compound  symmetry  case  experiment  method  electron work function [eV]
Y2NiZn  -  (110) film, about 10 Å thick  -  DFT-PBEsol  3.29
(001)-oriented B1 Hf1 surface  Cmcm, #63  6.4 Å thick  -  optB86b-vdW  3.51
(100)-oriented Fe3 Ni2 surface  Pmna, #53  8.0 Å thick  -  DFT-HSE06  4.73
BaAgF6  R-3m  (11-20) surface, 3.8 Å film  -  DFT-PBEsol  7.42
(100)-oriented Ge1 Pt2 Sr1 Zn1 surface  I-4m2, #119  8.7 Å thick  -  HISS  3.75
TiTa2Si2  P4/mbm  (100) surface, 9.9 Å film  -  DFT-r2SCAN  4.28
rock-salt InSe  Fm-3m  (001) surface, 14.5 Å film  InSe (R3m): work function 4.5 eV ((001) face, XPS secondary-electron cutoff)  DFT (LDA)  4.55
(110)-oriented Ca1 Mg1 Y2 surface  P4/mmm, #123  5.3 Å thick  -  DFT-r2SCAN  3.10